- Ga4PAs2Sb in I-4, -3% uniaxial strain along [110]: HSE06 volume per atom 23 A^3/atom
- tetragonal As2 Cd1 in I4$_1$22, #98, -2% (001) biaxial strain: PBE0 calculated bandgap energy 1.4 eV; vs measured: unstrained As2 Cd1 (I4122): band gap = 1.0 eV (approximate value, crystalline)
- LaAlTa2O8 in P2/m: r2SCAN+rVV10 E$_f$ -3.2 eV per atom
- rhombohedral Ir1 K1 S2 in R-3m, #166: optB88-vdW electronic density of states near the Fermi level (within about 0.2 eV) 0.296 states/eV per atom, ⟨v$_F$⟩ 2.153 10⁵ m/s
- monoclinic Ca1 Cl2 N2 in C2/m, #12, +0.8% (001) biaxial strain: evGW@r2SCAN calculated minimum direct band gap 11.09 eV
- cubic Pt1 Ti3 in Pm-3n, #223, [001], [110] shear strain component = +1.5%: PBEsol electronic density of states near the Fermi level (within about 0.2 eV) 1.215 states/eV per atom, energy difference ΔE with respect to the unstrained lattice 0.555 meV per atom, τ 0.828 GPa
- rhombohedral Ca2 O6 Sr1 Te1 in R-3, #148: QSGW calculated bandgap energy 7.1 eV
- hexagonal Gd2O3 in P-3m1, +3.38% shear strain between [1-100] and [0001]: PBEsol (remark: without LO-TO splitting) ω$_{max}$(Γ) 479 1/cm; vs measured: unstrained Gd2O3 (Ia-3): highest zone-centre phonon = 569 cm⁻¹ (powder, Raman)
- HgAl4Sb4S in R3m: HSE06 lowest ω$_{opt}$(Γ) (< 0 if imaginary) 23.24 1/cm
- Au2In in I4/mcm: PBEsol length of lattice vector a 5.504 Å, unit-cell edge length c 8.070 Å, mass density 13.82 g/cm3, average nearest-neighbor distance ⟨d$_{NN}$⟩ 2.782 Å
- YZr2N3 in I4/mmm, -0.5% biaxial strain in the (001) plane: HSE06 (remark: without LO-TO splitting) ω$_{max}$(Γ) 513 1/cm
- tetragonal Ag1 Ba1 Ga1 Mg2 in I4mm, #107, cell parameters taken from BaMg$_2$InGa: r2SCAN+D3(BJ)-ATM electronic density of states near the Fermi level (within about 0.2 eV) 0.791 states/eV per atom